DFT results

When monoclinic Ni5PtMn4 (C2/m, monoclinic) is calculated with DFT-PBEsol, the magnetization M is 1.7 μB per atom.
When tetragonal InMn2Ti (P4/mmm, tetragonal) is calculated with DFT (LDA) (remark: doubtful), the magnetization M is 0.8 μB per atom.
We ran revTPSS on tetragonal FeRh4La2Sb3 (P-4m2, tetragonal) (using the La2Rh4FeAs3 cell parameters) and found that its magnetization M is 0.3 μB per atom.
When tetragonal NiCrMo2N (P4/mmm, tetragonal) (using the Mo2CrPtN cell parameters) is calculated with DFT (LDA), the magnetization M is 0.1 μB per atom.
When calcite-type FeBO3 (uniaxial [0001] strain of +2%, laterally clamped) is calculated with DFT (LDA), the magnetization M is 0.0 μB per atom.
When cubic HoNaRbKF6 (F-43m, cubic) is calculated with PBEsol+SOC, the magnetization M is 0.4 μB per atom.
We ran r²SCAN+rVV10 on rhombohedral NiFe3Zr2 (R-3m, rhombohedral) (remark: not the ground state) and found that its magnetization M is 0.9 μB per atom.
We ran DFT-PBEsol on Fe2CoPd (P-6m2) (on the lattice of Fe2CoNi) and found that its magnetization M is 1.5 μB per atom.
We ran DFT-r2SCAN on orthorhombic Pd3FeB4 (Pmm2, orthorhombic) (up-up-down spin configuration) and found that its magnetization M is 0.1 μB per atom.
In experiments on CrPt3 (Cu3Au type, Pm-3m), the saturation moment per atom is 0.545 μB (0 K, ordered state). We ran DFT-r2SCAN on CrPt3 (I4/mmm) (spins alternating (100) planes) and found that its magnetization M is 0.0 μB per atom.
When cubic RuCsRb2F6 (Fm-3m, cubic) is calculated with DFT-HSE06, the magnetization M is 0.1 μB per atom.
We ran r²SCAN+SOC on cubic VO2 (Fm-3m, cubic) and found that its magnetization M is 0.3 μB per atom.
We ran DFT-r2SCAN on triclinic InAlCo2O8 (P-1, triclinic) and found that its magnetization M is 0.3 μB per atom.
We ran PBEsol+SOC on orthorhombic Ru2CoY2 (Immm, orthorhombic) and found that its magnetization M is 0.3 μB per atom.
We ran DFT (LDA) on trigonal PtIrBaO6 (P312, trigonal) (-0.5% (0001) biaxial strain) and found that its magnetization M is 0.1 μB per atom.
When tetragonal ZnPt5Fe2 (I4/mmm, tetragonal) (using the Fe2Ni5Zn cell parameters) is calculated with optPBE-vdW, the magnetization M is 0.4 μB per atom.
We ran DFT-PBEsol on tetragonal V2NbZrN4 (P4/mmm, tetragonal) and found that its magnetization M is 0.1 μB per atom.
When PtPd3Ni4 (Cm) (spins ferromagnetic) is calculated with N12, the magnetization M is 0.5 μB per atom.
We ran SOGGA on rhombohedral FeTiO3 (R-3c, rhombohedral) (remark: not the ground state) and found that its magnetization M is 0.8 μB per atom.
When CoPt7 (Fm-3m) (+2% biaxial strain in the (001) plane) is calculated with DFT-PBEsol (remark: doubtful), the magnetization M is 0.5 μB per atom.
When rhombohedral WMn3O6 (R-3, rhombohedral) (uniaxial [11-20] strain of -1.5%, laterally clamped) is calculated with TASK (remark: not the ground state), the magnetization M is 1.5 μB per atom.
When tetragonal Co4FeNi5 (P4/mmm, tetragonal) is calculated with rVV10, the magnetization M is 1.3 μB per atom.
When orthorhombic SbNiO3 (Pnma, orthorhombic) is calculated with DFT-PBEsol (remark: not the ground state), the magnetization M is 0.2 μB per atom.
When trigonal CoNb2 (P-3m1, trigonal) (using the Nb2Ru cell parameters) is calculated with DFT-PBEsol, the magnetization M is 0.4 μB per atom.
We ran rVV10 on orthorhombic RuF2Cl2 (Cmmm, orthorhombic) (using the RuF2Br2 cell parameters) and found that its magnetization M is 0.4 μB per atom.
We ran mBEEF on tetragonal Co2RhLiC (P4/mmm, tetragonal) and found that its magnetization M is 0.4 μB per atom.
In the lab, unstrained IrU (P21/c) shows a saturation moment per atom of 0.25 μB (2 K, magnetisation along the easy axis). When monoclinic IrU (P21/c, monoclinic) (+4.5% [010] uniaxial strain) is calculated with optPBE-vdW, the magnetization M is 0.7 μB per atom.
When Ba3SrFe2Se9 (P3m1) (at 6 GPa) is calculated with DFT-r2SCAN (remark: not the ground state), the magnetization M is 0.1 μB per atom.
We ran DFT-PBEsol on monoclinic Pt3Fe8Mn (P2/m, monoclinic) (remark: not the ground state) and found that its magnetization M is 2.0 μB per atom.
We ran DFT-PBEsol on trigonal Ni3Co4Ag (P3m1, trigonal) (-0.75% (0001) biaxial strain) and found that its magnetization M is 1.0 μB per atom.
We ran DFT-PBEsol on monoclinic Ta3Hf2Cr3C8 (P2/m, monoclinic) (uniaxial [001] strain of +4.5%, laterally clamped) (remark: doubtful) and found that its magnetization M is 0.3 μB per atom.
We ran DFT-HSE06 on trigonal IrMo2O6 (P-3m1, trigonal) (under 5 GPa pressure) (remark: not the ground state) and found that its magnetization M is 0.4 μB per atom.